With r2SCANh, we obtain for CdGa2S3Se [P1] a calculated band gap Eg of 3.08 eV.
Calculations on tetragonal NiCu4 [I4/m] with AM05 yield an E_f of 0.01 eV atom⁻¹.
Calculations on hexagonal TaNb5N6 [P-62m] with r2SCAN meta-GGA yield a ρ(300 K) of 22.1 μΩ cm.
With HSE06 hybrid DFT, we obtain for cubic NbCo4Al [F-43m] (uniaxial strain ε = -1.5% along [001]) an average DOS within approximately ±0.2 eV of the Fermi level of 0.549 states/eV per atom, a strain energy of 1.792 meV/atom and a tension-positive uniaxial stress of -3.411 GPa.
Calculations on cubic ZrRuPdGa [F-43m] with r2SCAN-L yield a calculated band gap Eg of 0.00 eV.
Calculations on trigonal InGa3N2As2 [P3m1] with PET-OMat-S (machine-learned potential) yield an isotropic shear modulus μ (Hill approximation) of 22.33 GPa, an E_Hill of 60.82 GPa, an elastic constant C11 of 87.61 GPa, an elastic constant C12 of 54.22 GPa, an elastic constant C13 of 63.11 GPa and an elastic constant C33 of 152.6 GPa.
With SevenNet-0 (machine-learned potential), we obtain for tetragonal Ir2ZnGe [P4/mmm] a lowest q = 0 optical phonon frequency ν_opt (minus sign if imaginary) of 66.81 cm^-1.
Calculations on trigonal MgZn7O8 [P3m1] ((0001)-plane biaxial strain: +1.5%) with GGA-PBEsol (remark: doubtful) yield a static k value of 9.8.
With r2SCAN+D3(BJ), we obtain for trigonal Zr3S5Te [P3m1] an average volume per atom of 24.0 Å3/atom.
Calculations on rhombohedral MoAg2 [R-3m] with r2SCAN meta-GGA yield an average DOS within approximately ±0.2 eV of the Fermi level of 0.662 states/eV per atom, an average Fermi velocity of 6.312 10⁵ m/s, a polarization-averaged intraband plasma energy of 7.311 eV, an in-plane Drude plasma frequency of 7.695 eV, a ħω_p,c of 6.474 eV and an orientation-averaged ρλ product of 7.029 10⁻¹⁶ Ω m².
Calculations on tetragonal RhSn2 [I4/mcm] with HSE06 hybrid DFT yield a lowest q = 0 optical phonon frequency ν_opt (minus sign if imaginary) of 95.80 cm^-1.
With PET-MAD-S 1.6 (machine-learned potential), we obtain for Mg4RhPd2Au [R-3m] (+2% uniaxial strain along [0001], other dimensions held) a lowest q = 0 optical phonon frequency ν_opt (minus sign if imaginary) of 72.55 cm^-1.
Calculations on V3Mo [Fm-3m] with GGA-PBEsol yield an average volume per atom of 13.5 Å3/atom.
With HSE06 hybrid DFT, we obtain for 3R beta-CuCNS [R3m] (uniaxial strain ε = +2% along [11-20]) a calculated direct gap Eg,dir of 3.723 eV. In the lab, CuCNS (rhombohedral beta-CuCNS, R3m) shows a smallest direct gap of 3.84 eV (film, UV-vis absorption).
Calculations on trigonal BaIrAsO6 [P312] with HISS yield a calculated band gap Eg of 2.53 eV.
With GGA-PBEsol, we obtain for cubic potassium tantalate [Pm-3m] (uniaxial strain ε = +1.2% along [001]) (remark: without LO-TO splitting) an ω_max(Γ) of 528 cm^-1. As measured, unstrained KTaO3 (Pm-3m) has a highest zone-centre phonon of 546 cm⁻¹ (single crystal, 300 K, hyper-Raman scattering).
With r2SCAN+D3(BJ)-ATM, we obtain for monoclinic Ga3AlN3As [Cm] an E_f of -0.56 eV atom⁻¹.
Calculations on PtAg2CuAl4 [P3m1] with vdW-DF-C09 yield an average volume per atom of 15.9 Å3/atom.
Calculations on tetragonal Bi2VSbO8 [I-4] with r2SCAN meta-GGA (remark: doubtful: the cell and its end members may not have kept one structure) yield a BiVO4–BiSbO4 mixing energy (I41/a endmembers as reference) of 12.65 meV/atom.
Calculations on NaAgPbSnCl6 [R3] with HSE06 hybrid DFT yield an average volume per atom of 29.1 Å3/atom.
With GGA-PBEsol, we obtain for hexagonal ZrTiNSe [P-6m2] an average DOS within approximately ±0.2 eV of the Fermi level of 0.422 states/eV per atom, an isotropic shear modulus μ (Hill approximation) of 106.0 GPa, an E_Hill of 264.1 GPa, an elastic constant C11 of 289.4 GPa, an elastic constant C12 of 89.53 GPa and an elastic constant C13 of 123.0 GPa.
With r2SCAN meta-GGA, we obtain for rhombohedral Ir2CuAl4 [R-3m] an E_f of -0.77 eV atom⁻¹.
Calculations on eta-AuSn4 [Ccce] ((001)-plane biaxial strain: +1.6%) with r2SCAN meta-GGA yield a longest center-to-vertex distance in the Au coordination polyhedron of 2.912 Å and a strain component in the direction normal to (001) of -1.502 %.
Calculations on trigonal TiSi2C3 [P3m1] (lattice parameters set to TaSi2C3 values) with PET-OMat-S (machine-learned potential) yield a lowest q = 0 optical phonon frequency ν_opt (minus sign if imaginary) of 133.3 cm^-1.
With r2SCAN meta-GGA, we obtain for cubic NbNiGe [F-43m] (remark: doubtful: two programs disagree under PBEsol) a ρ(300 K) of 102.0 μΩ cm.
With PET-MAD-S 1.6 (machine-learned potential), we obtain for La2Zr3Zn2 [R3m] a lowest q = 0 optical phonon frequency ν_opt (minus sign if imaginary) of 39.65 cm^-1.
Calculations on tetragonal FeCo4Ge3 [P4/mmm] with GGA-PBEsol yield an average volume per atom of 11.7 Å3/atom.
With MS-B86bl, we obtain for A15 Cr3Pt (at 6 gigapascals) an average DOS within approximately ±0.2 eV of the Fermi level of 1.408 states/eV per atom.
Calculations on Sn4PbGeSi2 [Cm] (+1.5% biaxial strain in the (001) plane) with r2SCAN meta-GGA yield a longest center-to-vertex distance in the Si coordination polyhedron of 2.712 Å and a strain component in the direction normal to (001) of -1.212 %.
Calculations on monoclinic RbAg2AuS2 [C2/m] ((010)-plane biaxial strain: +1.6%) with GGA-PBEsol yield a strain energy of 0.956 meV/atom and a mean in-plane stress σ∥ (positive = tensile) of 0.344 GPa.
Calculations on rhombohedral Ba2CuZn [R3m] with DFT-LDA (remark: without LO-TO splitting) yield an ω_max(Γ) of 186 cm^-1.
With HSE06 hybrid DFT, we obtain for GaAlPSb [Pmm2] a calculated direct gap Eg,dir of 1.049 eV and a hole effective mass (harmonic mean over directions) of 0.203 m₀.